Calculated properties

Task: estimate the r²SCAN, harmonic result for trigonal Zn2CoMn9N12 (space group P3m1).
Answer: max. phonon frequency at q = 0 (r2SCAN, without NAC) 578 cm-1, frequency of the leading phonon instability in r²SCAN (negative, 0 if no mode is unstable) -106 cm-1, r2SCAN frequency of the lowest optical mode at Γ (negative values denote imaginary frequencies) 94 cm-1, maximum phonon frequency (r2SCAN) 591 cm-1 and r2SCAN frequency of the softest cell-doubling mode (imaginary shown as negative) -106 cm-1

Task: estimate the DFT-r2SCAN result for the trigonal Ti2Ag5C(0001) surface (space group P-3m1).
Answer: surface energy per unit area 0.9 J/m²

Task: estimate the r²SCAN+rVV10 result for rhombohedral MgPd3O7 (space group R-3).
Answer: V/N 12 Å³/atom

Q: What does DFT-r2SCAN give for the tetragonal Ta2CN(001) surface (space group P4/mmm)?
A: The surface energy per unit area is 1.5 J/m².

Task: estimate the r²SCAN+rVV10 result for rucklidgeite (PbBi2Te4).
Answer: net spin moment 0.0 μ_B/atom

Task: estimate the G₀W₀@r²SCAN result for hexagonal NaNbS2 (space group P6_3/mmc).
Answer: G₀W₀ conduction-band complexity factor 6.3, minimum eigenvalue of the G0W0 electron effective mass tensor 0.45 m0, G₀W₀ conduction-band effective mass in the heavy-mass direction 0.80 m0, assured electron Fermi-surface complexity factor N_v*K* at the G₀W₀ level 6.3 and assured electron DOS mass m_de from one-shot GW 2.15 m0

Q: What does r²SCAN+rVV10 give for ZnGa12As2Te13 (space group Cm)?
A: The net spin moment is 0.0 μ_B/atom.

Q: What does DFT-r2SCAN give for the triclinic Y2Sc2Te3Se2S2(011) surface (space group P-1)?
A: The surface energy per unit area is 0.3 J/m².

Q: What does DFT-r2SCAN give for rhombohedral GeSi (space group R-3m)?
A: The lattice thermal conductivity along the most conductive direction at 300 K (BTE, r2SCAN) is 71.29 W/(m·K) and the increase in κ_L from natural abundance to isotopically pure at 300 K in r2SCAN is 14.6 %.

Q: What does DFT-r2SCAN give for the orthorhombic Hf2Nb9Tc(116) surface (space group Pmma)?
A: The work function is 4.5 eV.

Task: estimate the DFT-r2SCAN result for the (30-32) surface of PbGe2O6 (space group P321).
Answer: surface energy per unit area 1.3 J/m²

Task: estimate the DFT-r2SCAN result for hexagonal Li2Ca3N6 (space group P6_3/mcm) (remark: the magnetic order is undecided).
Answer: maximum atomic magnetic moment μ_max 0.06 Bohr magnetons, volume magnetization μ_0M 0.03 T, magnitude of the spin polarisation P at the Fermi energy 15 % and energy gain of the FM state over the most stable alternative spin configuration 2 meV per magnetic atom

Task: estimate the DFT-r2SCAN result for hexagonal MgMo2N3 (space group P6_3/mmc).
Answer: bulk modulus K 291 GPa

Q: What does DFT-PBEsol give for hexagonal TiPd3 (space group P6_3/mmc)?
A: The V/N is 14 Å³/atom.
Experimentally, TiPd3 (Pm-3m) has a volume of 13.94 Å³/atom (diffraction).

Q: What does Eliashberg theory (on r²SCAN's linear response, with PBEsol's spin-orbit correction) give for tetragonal V5WSi2 (space group P-4m2) (spin-orbit: if heavy)?
A: The ξ_0 (clean limit, r2SCAN + any SOC correction) is 10 nm, the relative width of the superconducting gap distribution on the Fermi surface in r2SCAN, with any spin-orbit coupling correction is 30 % and the λ⟨ω²⟩ (r2SCAN, with any SOC correction) is 656 meV².

Task: estimate the DFT-HSE06 result for tetragonal MgZn3S4 (space group I-42m).
Answer: computed bandgap 3.7 eV
In the lab, Zn0.75Mg0.25S (alloy, P63mc) shows a band gap of 3.95 eV (film, 300 K, optical transmission).